Calculated properties

I1 Np1 O1 (space group P4/nmm, tetragonal) by rVV10 => mean atomic volume 25.0 A^3/atom; vs expt.: volume = 25.14 Å³/atom (diffraction)
ordered Ga<sub>0.75</sub>Al<sub>0.25</sub>N (space group R3m, rhombohedral) by r²SCAN => mean atomic volume 11.1 A^3/atom
CuAu3Ag2In4Sn2 (space group Fmm2) by r²SCAN => mean atomic volume 22.3 A^3/atom
ordered Cs<sub>0.5</sub>Rb<sub>0.5</sub>ZnP (space group P-3m1, trigonal) by PET-OMAD-S (machine-learned potential) => mean atomic volume 26.4 A^3/atom
Al3 B3 N3 P1 Sb2 (space group P31m, trigonal) by MACE-MPA-0 (machine-learned potential) => mean atomic volume 13.8 A^3/atom
Al1 La3 Mg1 (space group Cmcm, orthorhombic) by r²SCAN => mean atomic volume 30.6 A^3/atom
Ag3 Cu3 O2 (space group P1, triclinic) by PBEsol => mean atomic volume 12.7 A^3/atom
Al1 Ca2 Cr1 F10 (space group P-1, triclinic) by HSE06 => mean atomic volume 13.8 A^3/atom
Lu8C3N (space group R-3m) by PBEsol => mean atomic volume 19.4 A^3/atom
As4 In1 Si1 Zn2 (space group Fmm2, orthorhombic) by r²SCAN => mean atomic volume 23.2 A^3/atom
Co3Ga2Sn2 (space group C2/m) by r²SCAN => mean atomic volume 14.9 A^3/atom
Ga1 Pd1 Rh1 Zn1 (space group F-43m, cubic) by PET-MAD-S 1.6 (machine-learned potential) => mean atomic volume 13.7 A^3/atom
Hf6 In2 N1 (space group Fm-3m, cubic) by SCAN => mean atomic volume 19.0 A^3/atom
Ba3 Pb4 Zn2 (space group C2/m, monoclinic) by PBEsol => mean atomic volume 33.2 A^3/atom
Au1 In1 O2 (space group R-3m, rhombohedral) by r²SCAN => mean atomic volume 14.8 A^3/atom
Nb6Mo5Mn (space group Immm) by r²SCAN => mean atomic volume 16.3 A^3/atom